Within MACE-MPA-0 (machine-learned potential), Sc4RhInGa2 in R-3m is found to have a volume of 19.5 Å³ per atom.

rhombohedral CN₄Y₅ in R3̄m was studied in r2SCAN meta-GGA, where its volume equals 15.0 Å³ per atom.

orthorhombic CuZnBi intermetallic in Cmcm was studied in rVV10, where its volume equals 21.1 Å³ per atom.

Within r2SCAN+rVV10, monoclinic PtAgO₂ (platinum silver oxide) in C2/m is found to have a volume of 13.0 Å³ per atom.

Within r2SCAN meta-GGA, CGeV₂ MAX phase is found to have a volume of 11.7 Å³ per atom.

tetragonal AsO₈VY₂ in I4̄m2 was studied in PET-OMat-S+D3(BJ) (machine-learned potential), where its volume equals 13.4 Å³ per atom.

hexagonal Au₇Cu₂ intermetallic in P6̄2m was studied in r2SCAN meta-GGA, where its volume equals 16.4 Å³ per atom.

monoclinic BCaCo₄Ga₃Sr in C2 was studied in MACE-MPA-0 (machine-learned potential), where its volume equals 16.9 Å³ per atom.

Within r2SCAN meta-GGA, tetragonal MgSc₂Fe intermetallic in P4/mmm is found to have a volume of 19.3 Å³ per atom.

Within DFT (PBEsol), orthorhombic NiPdAuZn intermetallic in Pmmm is found to have a volume of 13.7 Å³ per atom.

Sm2O2S in P-3m1 was studied in DFT (PBEsol), where its volume equals 16.9 Å³ per atom. As measured, it has a volume of 17.56 Å³/atom (diffraction).

Within HSE06 hybrid DFT, In2PAs in Pmc21 is found to have a volume of 27.0 Å³ per atom.

triclinic RuAs₃ (ruthenium arsenide) in P1̄ was studied in SevenNet-l3i5 (machine-learned potential), where its volume equals 18.7 Å³ per atom.

Within PET-OMAD-S (machine-learned potential), monoclinic BrHIn in C2/m (remark: doubtful: it relaxed to a cell whose proportions differ from the given one's by over 8%) is found to have a volume of 26.2 Å³ per atom.

Within r2SCAN+rVV10, monoclinic CdI₂O₂Pb₂ in C2/m is found to have a volume of 25.4 Å³ per atom.

orthorhombic silver gallium sulfide in Fdd2 was studied in PET-OMAD-S (machine-learned potential), where its volume equals 21.0 Å³ per atom. In the lab, AgGaS2 (I-42d) shows a volume of 21.15 Å³/atom (diffraction).

Within r2SCAN meta-GGA, tetragonal Pt₂Ag₃ intermetallic in I4/mmm is found to have a volume of 16.3 Å³ per atom.

Within rVV10, orthorhombic TaW₂ReSe₈ (tantalum tungsten rhenium selenide) in Pmm2 is found to have a volume of 21.4 Å³ per atom.

Within PET-OMat-S (machine-learned potential), monoclinic CoCu₃NiRuW₂ in C2/m is found to have a volume of 12.9 Å³ per atom.

orthorhombic LaZnAl intermetallic in Imm2 was studied in PET-MAD-S 1.6 (machine-learned potential), where its volume equals 23.1 Å³ per atom.

TiTa2Ge3Si3 in C2 was studied in PET-OMat-S (machine-learned potential), where its volume equals 15.4 Å³ per atom.

orthorhombic Ba₂Cu₂O₃S in Fmmm was studied in SevenNet-0 (machine-learned potential), where its volume equals 17.8 Å³ per atom.

Within r2SCAN+D3(BJ), tetragonal Ti₃Sn intermetallic in I4/mmm is found to have a volume of 17.6 Å³ per atom.

Within r2SCAN meta-GGA, hexagonal lanthanum lutetium oxide in P6̄m2 is found to have a volume of 20.1 Å³ per atom.